DFT results

Al4AsP3 [P-43m] by revPBE+D3(BJ) => refractive index difference ne − no 0.000
SrRuO3 (strontium ruthenium oxide) [Cmcm], neutral V_Ru center, 30-atom cell by PBEsol => average nearest-neighbor outward relaxation at the defect site 0.256 Å, largest atomic shift in the host crystal 0.371 Å
PtNiSi2 (platinum nickel silicide) [Pmn21] by PBEsol => near-Fermi-level density of states (DOS, window half-width ≈ 0.4 eV) 0.295 states/eV per atom
TiHfCN [R-3m] by MACE-MPA-0 (machine-learned potential) => lowest q = 0 optical phonon frequency ν_opt (minus sign if imaginary) 90.42 cm-1
monoclinic NaOH, (010) face, 5.1 Å film by PBEsol => surface formation energy 0.50 J m⁻²
PbSn4Te5 (lead tin telluride) [I4/mmm], neutral V_Sn center (site 1 of 2), 30-atom cell by r2SCAN => average nearest-neighbor outward relaxation at the defect site 0.026 Å, largest atomic shift in the host crystal 0.182 Å
hexagonal MoP, (11-20) face, 6.5 Å film by PBE => near-Fermi-level density of states (DOS, window half-width ≈ 0.2 eV) 0.779 states/eV per atom
Pd2As [P31m], P substituting for As (site 1 of 2), 1 in 9 by PBEsol => substitution energy E_sub -0.21 eV
IrCoAl4 intermetallic [P4/mmm], neutral V_Ir center, 24-atom cell by PBEsol => near-Fermi-level density of states (DOS, window half-width ≈ 0.4 eV) 0.428 states/eV per atom
K3LiNb4O12 (potassium lithium niobium oxide) [R3m] by PBEsol => D_calc 4.495 g/cm³, mean nearest-neighbor separation 2.029 Å, a 5.622 Å, c 27.85 Å, mean Li–neighbor distance (6 nearest neighbors) 2.486 Å, mean K–neighbor distance (6 nearest neighbors) 2.775 Å
As2 Ga3 In2 P3 [Cm], neutral In_Ga center (next to 1 As and 3 P), 30-atom cell, from the pure elements by revPBE (remark: doubtful: it includes the strain energy of another functional's geometry) => formation energy E_f 0.37 eV
Ir3Rh intermetallic [C2/m], (010) face, 6.8 Å film by LDA => near-Fermi-level density of states (DOS, window half-width ≈ 0.2 eV) 1.558 states/eV per atom
hexagonal ReB2 [P63/mmc] by r2SCAN => a 2.904 Å, c 7.458 Å; vs experiment: a = 2.9, c = 7.476 Å (powder X-ray diffraction)
β-Ge3N4 [P63/m], (0001) face, 7.8 Å film by PBEsol => VBM depth below vacuum 6.00 eV
millerite (NiS), (11-20) face, 4.7 Å film by r2SCAN => near-Fermi-level density of states (DOS, window half-width ≈ 0.2 eV) 0.686 states/eV per atom
C1 Hf4 N3 [Cmmm] by LDA => near-Fermi-level density of states (DOS, window half-width ≈ 0.4 eV) 0.258 states/eV per atom
Cs2O [Pnnm], (001) surface, 4.2 Å film by PBEsol => surface formation energy 0.13 J m⁻²
W4S3Te5 [P3m1], neutral S vacancy (site 2 of 3), 48-atom cell, from the pure elements by rVV10 => formation energy E_f 3.77 eV
CoCu intermetallic [R-3m], (11-20) face, 7.4 Å film by AM05 => computed E_gap 0.00 eV
orthorhombic NaTaO3 [Pnma], (001) face, 5.5 Å film by HSE06 => EA 2.19 eV
Ga1 Li1 S1 Se1 [P3m1], neutral V_Li center, 36-atom cell, from the pure elements by PBE => formation energy E_f 2.39 eV
InGa2N3 (indium gallium nitride) [P3m1], Mg_In center (site 1 of 2), 1 in 6 by LDA => substitution energy E_sub -0.68 eV
In3ScAl2N6 [P31m], Hg substituting for In, 1 in 9 by r²SCAN+rVV10 => substitution energy E_sub 3.76 eV
tetragonal PbWO4, (001) face, 8.9 Å film by MS2 => VBM depth below vacuum 7.06 eV